DFT results

Ba2Sr3Pd (Cmcm), (001) surface by GGA-PBEsol → work function Φ 2.37 eV
Rb3FeO3 (#12) by r²SCAN → volume 20.0 Å³/atom
Th2CuC2 (#139), spin-orbit: if heavy by the Boltzmann equation for a metal (r2SCAN, scaled by Ziman's formula, with PBEsol's spin-orbit correction) → electrical resistivity due to phonon scattering at 77 K in the Ziman approximation, using r2SCAN with any correction for spin-orbit interaction 3.59 μΩ-cm
Hg4Se3S (#115) by r2SCAN+rVV10 → net magnetic moment μ 0.00 μB per atom
NaGaS2 (#122) by AMSET without the carriers' screening of phonons (r2SCAN's bands fitted to HSE06's, with spin-orbit coupling) → p-type carrier mobility at 600 K computed with AMSET 3 cm²/(V s), peak thermoelectric power factor (PF) for holes calculated with AMSET at 600 K 1.6 μW/(cm K²), thermoelectric power from AMSET for 10¹⁹ holes/cm³ at 600 K 381 μV/K, peak p-type ZT at 600 K with an assumed lattice thermal conductivity 0.09, μh (AMSET, 600 K, second-best axis) 2 cm²/(V s), Fröhlich scattering rate for holes in the pristine material at 600 K 390.7 per ps
Sc6SbSe4 (#63) by r²SCAN → formation energy -1.54 eV atom⁻¹
Ac6OsO12 (R-3), (21-31) surface by r²SCAN → γ_surf 0.67 J/m²
Sc2MnNi3 (#194) by r²SCAN → site magnetic moment (max.) 3.32 μ_B, magnetization 0.48 T, Fermi-level spin polarization magnitude 20 %, magnetic energy difference ΔE = E_other − EFM (lowest-energy other order) 88 meV per magnetic atom
TiSe5 (#63) by Meep, on r2SCAN → extinction ratio of the wire-grid polariser at a wavelength of 365 nm 28.7 dB, wire-grid polarizer transmittance at 365 nm 65 %
Cd2TeS (#115) by DD-r2SCANH with spin-orbit coupling → DD-r²SCANH direct–fundamental gap difference Eg,dir − Eg 0.00 eV
dicobalt germanide (#62) by r2SCAN+DMFT at 600 K with a fixed double counting, paramagnetic, from the conductivity under 0.5 eV → DMFT plasma energy from the partial conductivity sum rule with a cutoff of 0.5 eV 3.76 eV
Bi2OS2 (P4/nmm), temperature: 300, mass of: S, mass: 79.0 by Boltzmann equation in r2SCAN+rVV10, with S's mass set to 79 → average lattice thermal conductivity at room temperature (BTE, r2SCAN) with the atomic mass of one element changed 2.37 W/m·K, r2SCAN Boltzmann-transport lattice thermal conductivity κl along the best-conducting direction at room temperature after mass substitution on one element 3.16 W/m·K, r2SCAN BTE phonon thermal conductivity κph in the direction of poorest heat conduction at room temperature, with one element assigned a different mass 0.78 W/m·K, κ_lat anisotropy ratio (max/min) at room temperature from the r2SCAN phonon BTE with mass substitution on a single element 4.06, orientationally averaged lattice thermal conductivity κl at room temperature with monoisotopic elements and mass substitution on one species (Peierls–Boltzmann equation, r2SCAN) 2.37 W/m·K, mean fractional linewidth ⟨Γ/ω⟩ at room temperature from the phonon BTE (r2SCAN, one element assigned a different mass) 4.71 %
orthorhombic lanthanum scandium oxide, temperature: 300, mass of: La, mass: 164.9 by Boltzmann equation in r2SCAN, with La's mass set to 164.9 → average lattice thermal conductivity at room temperature (BTE, r2SCAN) with the atomic mass of one element changed 5.25 W/m·K, r2SCAN Boltzmann-transport lattice thermal conductivity κl along the best-conducting direction at room temperature after mass substitution on one element 5.66 W/m·K, r2SCAN BTE phonon thermal conductivity κph in the direction of poorest heat conduction at room temperature, with one element assigned a different mass 4.75 W/m·K, κ_lat anisotropy ratio (max/min) at room temperature from the r2SCAN phonon BTE with mass substitution on a single element 1.19, orientationally averaged lattice thermal conductivity κl at room temperature with monoisotopic elements and mass substitution on one species (Peierls–Boltzmann equation, r2SCAN) 5.26 W/m·K, mean fractional linewidth ⟨Γ/ω⟩ at room temperature from the phonon BTE (r2SCAN, one element assigned a different mass) 2.68 %
tin ditelluride (#164) by r²SCAN → current spin polarization (I_maj − I_min)/(I_maj + I_min) 0.00 %, min. plasma freq. over all directions 6.13 eV, ħω_p (largest principal component) 7.26 eV, resistivity–mean free path product 11.8 10⁻¹⁶ Ω m², resistivity–mean free path product along the most favorable axis 9.7 10⁻¹⁶ Ω m², ρλ along the worst axis 13.2 10⁻¹⁶ Ω m²
Sc2Sn5 (Pmmn) by GGA-PBEsol → incompressibility 70 GPa
Pt3Cu4Zn (#71) by the bands' velocities (r2SCAN, with PBEsol's spin-orbit correction) → ωp (r2SCAN + SOC correction, if any) 4.49 eV
4H-BaSrMn2O6 by r2SCAN+U → shear modulus μ 87 GPa, elastic modulus (E) 215 GPa
La3BiTe2 (#164) by r²SCAN → volume 35.1 Å³/atom
CaBe2N2 (I4/mcm) by Boltzmann equation in r2SCAN → proportion of κL due to wave-like phonon tunnelling at room temperature (Boltzmann equation, r2SCAN) 2.89 %, lattice thermal conductivity anisotropy ratio κ_max/κ_min at room temperature (BTE, r2SCAN) 2.44, κ_lat along the lowest-conductivity axis (T = 300 K, BTE, r²SCAN) 7.93 W/m·K, mean ratio of phonon line width to phonon frequency at room temperature (DFT-BTE, r2SCAN) 1.13 %, avg. lattice thermal conductivity (LTC) at room temperature with the r2SCAN meta-GGA 15.52 W/m·K
Ca7Sn3N2 (#65) by r²SCAN → volume 24.0 Å³/atom
CuGa2AsS2 (#119) by HSE06+D3 → calculated minimum vertical gap between the valence and conduction bands 1.27 eV, crystallographic density Dx 4.86 g/cm³, decomposition energy (negative if stable) 41 meV/atom
Na2Nb4O11 (R-3c) by r2SCANh, of the electrons alone, at long wavelengths → birefringence Δn 0.083, RI 2.280
spinel cadmium iron oxide, gap: HSE06, wavelength: 589, thickness: 30 by r2SCAN+U with independent particles and HSE06's gap, at long wavelengths → independent-particle refractive index in the long-wavelength limit 2.17, IPA birefringence Δn(0) in the static limit 0.003; vs observed: refractive index = 2.39 (at 589 nm)
Mn2TiS4 (#8) by r²SCAN → volume 18.3 Å³/atom
K2HfO3 (P63/mcm) by HSE → κ_lat (a axis, 300 K, HSE06 BTE) 6.29 W/m·K, lattice thermal conductivity along the b axis at room temperature from the Boltzmann transport equation with HSE06 6.29 W/m·K, lattice thermal conductivity along the c axis at room temperature (BTE, HSE06) 3.27 W/m·K, phonon mean free path at which the normalized cumulative κL reaches 0.5 (BTE with HSE06, T = 300 K) 36.0 nm, isotropic average of κl at room temperature in the absence of isotopic disorder (HSE06 Boltzmann transport calculation) 5.31 W/m·K, four-phonon scattering fraction for heat-carrying phonons at room temperature (BTE, HSE06) 6.0 %
(411) MgPd8 surface (#139) by r²SCAN → γ_surf 1.67 J/m²
RhPd4 (#87) by r²SCAN → site magnetic moment (max.) 1.39 μ_B, magnetization 0.49 T, Fermi-level spin polarization magnitude 56 %, magnetic energy difference ΔE = E_other − EFM (lowest-energy other order) 141 meV per magnetic atom
Sc2TlC (#194) by r2SCAN+rVV10 → formation energy -0.66 eV atom⁻¹
BaMn2O(AsO4)2 (#5) by r2SCAN+U (remark: the magnetic order is undecided) → site magnetic moment (max.) 3.23 μ_B, magnetization 0.46 T, magnetic energy difference ΔE = E_other − EFM (lowest-energy other order) 0.0 meV per magnetic atom
Sr2Nb2O7 (Cmcm) by r2SCANh (remark: without LO-TO splitting) → highest Γ-point phonon frequency 875 cm⁻¹; vs observed: Sr2Nb2O7 (Cmc21): highest zone-centre phonon = 864.9 cm⁻¹ (300 K, Raman scattering)
NdCuAl3 (#107) by r²SCAN → shear modulus μ 59 GPa, elastic modulus (E) 146 GPa
BiIn3Te2 (#156) by r2SCAN+rVV10 → shear modulus μ 13 GPa, elastic modulus (E) 34 GPa